Task: estimate the PBE result for Dy2Pt2In (space group P4/mbm, no. 127).
Answer: mass density 12.39 g/cm3, formation energy with respect to competing phases 21 meV/atom and DOS at E_F 0.61 per eV per atom

Task: estimate the HSE06 result for SrHfTa2O8 (space group P2/c).
Answer: computed E_g^dir 5.90 eV, computed band-gap energy (incl. SOC) 5.85 eV, mass density 8.00 g/cm3 and formation energy with respect to competing phases 47 meV/atom

Task: estimate the r2SCAN result for ThAgGeSb (space group P4/nmm, no. 129).
Answer: mass density 9.11 g/cm3, formation energy with respect to competing phases 39 meV/atom, atomisation energy per atom 4.37 eV atom⁻¹ and DOS at E_F 0.11 per eV per atom

Task: estimate the r2SCAN result for YMnGa (space group P63/mmc, no. 194).
Answer: computed bandgap 0.00 eV

Q: What does a study of an altermagnet's splitting in HSE06 (with r²SCAN's k-mesh correction) give for ZnMn2O3 (space group Cc, no. 9) (remark: from a coarse k-mesh)?
A: The mean AM spin splitting at the HSE06 level is 0.075 eV.

Q: What does r2SCAN give for VFe2B2 (space group Pmmn) (remark: the magnetic order is undecided)?
A: The net spin moment is 1.04 μ_B/atom.

Task: estimate the r2SCAN result for MgHf3Re2 (space group P4/mmm, no. 123).
Answer: volume per atom 19.1 Å3/atom

Task: estimate the r²SCAN+U result for Li4FeCr3O8 (space group P-4m2, no. 115).
Answer: volume per atom 8.6 Å3/atom

Q: What does r2SCAN give for Y3Zn11 (space group Immm, no. 71)?
A: The net spin moment is 0.00 μ_B/atom.

Task: estimate the r2SCAN result for Ca4Mn3RuSi4 (space group P-4m2, no. 115).
Answer: volume per atom 20.2 Å3/atom

Q: What does HSE06 give for Bi2Sn5Te6Se2 (space group P-3m1, no. 164)?
A: The computed bandgap is 0.35 eV.

Task: estimate the r²SCAN+U result for KLiTiF6 (space group P4/nmm).
Answer: computed bandgap 5.30 eV

Q: What does r²SCAN+rVV10 give for KNaSeF6 (space group P312, no. 149)?
A: The mass density is 2.84 g/cm3, the formation energy with respect to competing phases is 79 meV/atom and the atomisation energy per atom is 3.48 eV atom⁻¹.

Q: What does r2SCAN give for Tl2SnS3 (space group C2/m, no. 12)?
A: The energy released on O2 uptake is 4.07 eV per molecule and the first-step O2 uptake by mass is 15.4 %.

Q: What does r²SCAN+U+rVV10 give for 1T-VCl2?
A: The net spin moment is 0.00 μ_B/atom.

Task: estimate the r2SCAN result for K4Te2(CO3) (space group P-3m1, no. 164).
Answer: volume per atom 27.1 Å3/atom

Measurements on Fe2O3 (R-3c) find a volume of 10.06 Å³/atom (diffraction).
Q: What does r²SCAN+U give for Fe2O3 (space group P42/m, no. 84)?
A: The volume per atom is 15.9 Å3/atom.

Task: estimate the r²SCAN+rVV10 result for Bi2HgSe4 (space group C2/m).
Answer: bulk elastic modulus 33 GPa

Task: estimate the r2SCAN result for SrFe2O6 (space group P-31m, no. 162).
Answer: maximum on-site magnetic moment 2.30 μB, saturation magnetisation μ_0M_s 0.00 T and energy gain of the FM state over the most stable alternative spin configuration -105 meV per magnetic atom

Task: estimate the HSE06 result for KLa2GaS5 (space group I4/mcm, no. 140).
Answer: computed E_g^dir 1.92 eV

Task: estimate the r2SCAN result for Li7ZrN2 (space group P-3m1).
Answer: volume per atom 16.4 Å3/atom

Task: estimate the r2SCAN result for Lu2YPt2 (space group Pnma).
Answer: net spin moment 0.00 μ_B/atom

Task: estimate the HSE06 result for Cs3Mg2F7 (space group I4/mmm, no. 139).
Answer: net spin moment 0.00 μ_B/atom

Q: What does r2SCAN give for melilite-type Na2LiBe2F7?
A: The electronic part of the relative permittivity at the r²SCAN level is 1.76.

Q: What does r²SCAN+rVV10 give for Eu2(PO4)Cl (space group R3m, no. 160)?
A: The volume per atom is 15.6 Å3/atom.

Q: What does r2SCAN give for Li4NiFe3O8 (space group C2, no. 5)?
A: The ΔH_f is -1.80 eV atom⁻¹.

Task: estimate the r²SCAN+rVV10 result for Cs4Cu3(SeO3)4 (space group P-1).
Answer: computed bandgap 1.27 eV

Task: estimate the r²SCAN+U result for SrLaFeO3 (space group R-3m).
Answer: volume per atom 17.8 Å3/atom

Q: What does r²SCAN+rVV10 give for Ti2Te3I (space group P-3m1, no. 164)?
A: The mass density is 5.88 g/cm3, the formation energy with respect to competing phases is 44 meV/atom, the atomisation energy per atom is 3.96 eV atom⁻¹ and the DOS at E_F is 0.49 per eV per atom.

Q: What does r²SCAN+rVV10 give for Mg3Bi7 (space group R-3m, no. 166)?
A: The volume per atom is 32.7 Å3/atom.

Task: estimate the r2SCAN result for K2NpO4 (space group I4/mmm).
Answer: mass density 5.17 g/cm3, formation energy with respect to competing phases -80 meV/atom and atomisation energy per atom 5.21 eV atom⁻¹

Q: What does r2SCAN give for Yb3BiN (space group Pm-3m, no. 221)?
A: The ΔH_f is -1.22 eV atom⁻¹.